rhombohedral Hg2Cd2STe3 (R3m) by DFT-r2SCAN -> volume per atom 33 Å³/atom
orthorhombic Ru6WTi4Ta (Imm2) by PET-OMat-S (machine-learned potential) -> volume per atom 15 Å³/atom
Nb4Mn5Al (P4/mmm) by MACE-MPA-0 (machine-learned potential) -> volume per atom 14 Å³/atom
Ga2Al6N4Sb3As (Cm) by PET-OMat-S (machine-learned potential) -> volume per atom 19 Å³/atom
tetragonal IrTiO4 (I4_1md) by DFT-PBEsol -> volume per atom 11 Å³/atom
monoclinic Ni6ZrHf3 (Cm) by DFT-PBEsol -> volume per atom 15 Å³/atom
tetragonal Cr2VTa5 (I4/mmm) by DFT-PBEsol -> volume per atom 15 Å³/atom
tetragonal MoNbO5 (P4/nmm) by DFT-PBEsol -> volume per atom 14 Å³/atom
hexagonal Ta3TeI7 (P6_3mc) by r2SCAN+D3(BJ)+SOC -> volume per atom 32 Å³/atom
orthorhombic CuNaF3 (Pnma) by DFT-HSE06 -> volume per atom 12 Å³/atom
rhombohedral Sn2ScLa3Sr2O12 (R3) by DFT-PBEsol -> volume per atom 15 Å³/atom
tetragonal ZnAg5As (P4/mmm) by r2SCAN+SOC -> volume per atom 18 Å³/atom
tetragonal Sn3Sc4Y2O2 (I4/mmm) by MACE-MPA-0 (machine-learned potential) -> volume per atom 21 Å³/atom
ScSbSe2Te (Cm) by PET-OMat-S+D3(BJ) (machine-learned potential) -> volume per atom 27 Å³/atom
orthorhombic Nb4N3 (Fmmm) by PET-OMat-S (machine-learned potential) -> volume per atom 12 Å³/atom
Al2SnTe (I-42d) by DFT-PBEsol -> volume per atom 30 Å³/atom
monoclinic Pd8Si2P (C2/m) by DFT-r2SCAN -> volume per atom 14 Å³/atom
monoclinic NbP (P2_1/m) by DFT-r2SCAN -> volume per atom 15 Å³/atom
orthorhombic NiMoP (Pnma) by PET-OMat-S (machine-learned potential) -> volume per atom 12 Å³/atom; vs lab value: NiMoP (P-62m): volume = 12.24 Å³/atom (diffraction)
orthorhombic Cd3Mg2S3Se2 (Imm2) by DFT-HSE06 -> volume per atom 26 Å³/atom
MgCd3Ga5 (Fmm2) by DFT-r2SCAN -> volume per atom 19 Å³/atom
trigonal AlGa2Ni3 (P-3m1) by DFT-PBEsol -> volume per atom 12 Å³/atom
orthorhombic Cu2BaSe2 by DFT-r2SCAN -> volume per atom 22 Å³/atom; vs lab value: volume = 21.75 Å³/atom (diffraction)
monoclinic Zr2MoHfSe8 (C2/m) by rev-vdW-DF2 -> volume per atom 23 Å³/atom